crystal & symmetry & method & result & expt. \\
\hline
triclinic SrFe(CO$_{3}$)$_{2}$ & P-1, No. 2 & r²SCAN+U & formation energy -2.06 eV per atom & - \\
monoclinic Rb$_{2}$N$_{2}$Te & C2/c, No. 15 & HSE06 & calculated least direct gap 2.75 eV; calculated band gap with spin-orbit coupling 2.41 eV; calculated least direct gap with spin-orbit coupling 2.55 eV & - \\
hexagonal ordered Hf$_{0.5}$Zr$_{0.5}$As$_{0.5}$P$_{0.5}$ & P6$_{3}$mc, No. 186 & r2SCAN & states at Fermi level with spin-orbit coupling 0.25 per eV per atom & - \\
tetragonal Ba$_{4}$Au$_{3}$Bi & I4/mmm, No. 139 & r2SCAN & electrons per atom (filled shells, Bi 6p) 4.8; band centre from the Fermi level (filled shells, Bi 6p) -1.80 eV & - \\
tetragonal NiAuGa$_{4}$ & P4/mmm, No. 123 & r2SCAN & electrons per atom (filled shells, Ga 4p) 2.1; band centre from the Fermi level (filled shells, Ga 4p) -3.91 eV & - \\
orthorhombic FrAuS$_{2}$ & Cmcm, No. 63 & r²SCAN+rVV10 & formation energy -0.63 eV per atom & - \\
monoclinic Pd$_{2}$HfF$_{8}$ & C2/m, No. 12 & r2SCAN & mean Bader basin volume (Pd) 14.9 Å³; mean Bader basin volume (Hf) 9.8 Å³; mean Bader basin volume (F) 14.3 Å³ & - \\
orthorhombic ReCoB & Pnma, No. 62 & r2SCAN & volume 9.8 Å³ per atom & volume 9.94 Å³/atom (diffraction) \\